Calculated properties

Ca6Pd5Ag (Cmmm, orthorhombic), neutral Ca antisite on the Pd site (Ca_Pd) (site 3 of 3), 36-atom simulation cell by GAM -> DOS near EF (about ±0.4 eV) 0.430 states/eV per atom
Nb3V3GeSi2 (P-62m) by DFT (PBEsol) -> DOS near EF (about ±0.4 eV) 0.800 states/eV per atom, spin polarization around the Fermi energy -11.01 %, highest spin moment of any atom 0.804 μ_B
ZrNb2Al (P4/mmm, tetragonal), neutral vacancy on the Zr sublattice (V_Zr), 32-atom simulation cell by DFT (r2SCAN) -> DOS near EF (about ±0.4 eV) 0.908 states/eV per atom
Pd2SbTe3 (P-3, trigonal) by rev-vdW-DF2 -> DOS near EF (about ±0.4 eV) 0.473 states/eV per atom
L12 Pt3Sn (Pm-3m, cubic), Ru substitutional on Sn (Ru_Sn), on 1 of 8 sublattice sites by DFT (PBEsol) -> DOS near EF (about ±0.4 eV) 0.578 states/eV per atom, spin polarization around the Fermi energy -10.72 %, highest spin moment of any atom 2.235 μ_B
Ti4GeN3 (P63/mmc), In substituting for Ge, 16.7% In by DFT (r2SCAN) -> DOS near EF (about ±0.4 eV) 0.428 states/eV per atom
CaZrIr2 (P4/mmm, tetragonal) by r²SCAN+SOC -> DOS near EF (about ±0.4 eV) 0.348 states/eV per atom
Y5Sc4Rh4 (I4/m) by hybrid DFT (HSE06) -> DOS near EF (about ±0.4 eV) 0.711 states/eV per atom
La2FePd3As4 (C222, orthorhombic), Zn substitutional on Pd (Zn_Pd) (4-fold site), on 1 of 9 sublattice sites by DFT (PBEsol) (remark: not the ground state) -> DOS near EF (about ±0.4 eV) 0.573 states/eV per atom, spin polarization around the Fermi energy -32.31 %, highest spin moment of any atom 2.047 μ_B
TaW2 (I4/mmm, tetragonal), Mo substitutional on W (Mo_W), on 1 of 18 sublattice sites by DFT (r2SCAN) -> DOS near EF (about ±0.4 eV) 0.423 states/eV per atom
SrAg3Al2 (P6/mmm, hexagonal), La substitutional on Sr (La_Sr), dopant: La, 25% by DFT (r2SCAN) -> DOS near EF (about ±0.4 eV) 0.474 states/eV per atom
TiNbFe4 (F-43m, cubic), neutral Fe antisite on the Ti site (Fe_Ti), 24-atom simulation cell by DFT (PBEsol) (remark: doubtful) -> DOS near EF (about ±0.4 eV) 1.250 states/eV per atom, spin polarization around the Fermi energy -15.22 %, cell spin magnetic moment 18.11 μ_B, highest spin moment of any atom 2.301 μ_B
TaV2 (P6_3/mmc, hexagonal) by hybrid DFT (HSE06) -> DOS near EF (about ±0.4 eV) 0.666 states/eV per atom
Sc6InS4 (P21/m), neutral Sc interstitial, 44-atom cell by hybrid DFT (HSE06) -> DOS near EF (about ±0.4 eV) 0.445 states/eV per atom
Ce3TiSb5 (P6_3/mcm, hexagonal) by DFT (PBEsol) -> DOS near EF (about ±0.4 eV) 2.636 states/eV per atom, spin polarization around the Fermi energy 51.07 %, highest spin moment of any atom 0.589 μ_B; vs measured: ordered moment = 2.15 μB (for Ce, the greatest amplitude in two coexisting magnetic phases, at 1.5 K, by neutron diffraction, on a powder)
ScPdNi4 (F-43m, cubic), neutral Ni antisite on the Pd site (Ni_Pd), 24-atom simulation cell by HISS -> DOS near EF (about ±0.4 eV) 0.618 states/eV per atom
infinite-layer CaCuO2, Ru substitutional on Cu (Ru_Cu), on 1 of 8 sublattice sites by DFT (PBEsol) -> DOS near EF (about ±0.4 eV) 0.218 states/eV per atom, spin polarization around the Fermi energy -18.80 %, cell spin magnetic moment 3.388 μ_B
Pt2In3 (P-3m1, trigonal), Sb substitutional on In (Sb_In) (6-fold site), on 1 of 18 sublattice sites by hybrid DFT (HSE06) -> DOS near EF (about ±0.4 eV) 0.213 states/eV per atom
NbS2 (R-3m, rhombohedral) by DFT-LDA -> DOS near EF (about ±0.4 eV) 0.521 states/eV per atom
Ti3VMn4 (P4/mmm) by DFT-LDA -> DOS near EF (about ±0.4 eV) 1.021 states/eV per atom
Ti2SiN (P63/mmc), neutral N-on-Si antisite, 32-atom cell by r²SCAN+D3(BJ)-ATM -> DOS near EF (about ±0.4 eV) 0.416 states/eV per atom
Sc4SnC2Se (P-6m2, hexagonal) by DFT (PBEsol) -> DOS near EF (about ±0.4 eV) 0.266 states/eV per atom
Mg3In (P63/mmc) by OFR2 -> DOS near EF (about ±0.4 eV) 0.433 states/eV per atom
Ti3CoSi2 (Pnnm, orthorhombic) by DFT (PBEsol) -> DOS near EF (about ±0.4 eV) 0.784 states/eV per atom, Voigt–Reuss–Hill shear modulus 101.6 GPa, E_Hill 253.1 GPa, ν_VRH 0.245, longitudinal sound velocity vl (polycrystalline) 7.649 km s⁻¹, speed of sound (shear waves, polycrystal) 4.445 km s⁻¹
fluorite-type CoSi2 (Fm-3m, cubic) by DFT (PBEsol) -> DOS near EF (about ±0.4 eV) 0.324 states/eV per atom, Voigt–Reuss–Hill shear modulus 81.78 GPa, E_Hill 215.3 GPa, C11 274.1 GPa, C12 156.6 GPa, C44 102.0 GPa; vs measured: Young's modulus = 160 GPa, C11 = 225 GPa (single crystal, 298 K, ultrasonic), C12 = 138 GPa (single crystal, 298 K, ultrasonic), C44 = 84 GPa (single crystal, 298 K, ultrasonic)
Y5Co2Si (Fmmm), Hf substituting for Y (5-fold site), 1 in 20 by hybrid DFT (HSE06) -> DOS near EF (about ±0.4 eV) 0.638 states/eV per atom
MoN (P6_3/mmc, hexagonal), Cl substitutional on N (Cl_N), dopant: Cl, 25% by DFT (r2SCAN) -> DOS near EF (about ±0.4 eV) 0.483 states/eV per atom
Mn2CoGe (F-43m, cubic), Nb substitutional on Ge (Nb_Ge), on 1 of 8 sublattice sites by DFT (PBEsol) (remark: doubtful) -> DOS near EF (about ±0.4 eV) 0.796 states/eV per atom, spin polarization around the Fermi energy 63.62 %, cell spin magnetic moment 24.99 μ_B, highest spin moment of any atom 2.880 μ_B
BaCaMgZn (F-43m, cubic), neutral vacancy on the Zn sublattice (V_Zn), 32-atom simulation cell by optB88-vdW -> DOS near EF (about ±0.4 eV) 0.840 states/eV per atom
VGeO4 (I-4, tetragonal), neutral vacancy on the Ge sublattice (v_Ge), 30-atom simulation cell by DFT (PBEsol) -> DOS near EF (about ±0.4 eV) 0.154 states/eV per atom, spin polarization around the Fermi energy 48.44 %, cell spin magnetic moment 1 μ_B, highest spin moment of any atom 0.684 μ_B
CuO (P4_2/mmc, tetragonal) by HISS -> DOS near EF (about ±0.4 eV) 0.404 states/eV per atom
Sc4PdNi2Zn (R-3m, rhombohedral), Ti substitutional on Sc (Ti_Sc) (next to 4 Ni, 1 Pd and 3 Zn), on 1 of 16 sublattice sites by BEEF-vdW -> DOS near EF (about ±0.4 eV) 0.806 states/eV per atom